Computed values

Compound & Symmetry & System & Functional & Remark & Result & experimental value \\
\hline
InGa3Al2N6 & P-4m2 & -2.25% biaxial strain in the (110) plane, other dimensions held & DFT-PBE & - & energy relative to the unstrained cell 15.00 meV/atom; mean in-plane stress, positive in tension -9.317 GPa & - \\
ZrMo2S6 & - & sheet & DFT-PBEsol & - & mean distance to the nearest neighbour 2.429 Å; height between the outermost atoms 3.329 Å; lattice constant a 3.271 Å; lattice constant b 17.18 Å; mean distance from the Mo site to its 6 nearest neighbours 2.439 Å & - \\
wurtzite GaAs & P6$_3$mc, No. 186 & - & DFT-r2SCAN & without LO-TO splitting & highest zone-center phonon 265 cm⁻¹ & GaAs (P63mc): highest zone-centre phonon = 267 cm⁻¹ (nanostructure, Raman scattering at room temperature) \\
MgSn$_5$O$_6$ & Pm, No. 6 & - & DFT (LDA) & - & electron effective mass 0.48 electron masses & - \\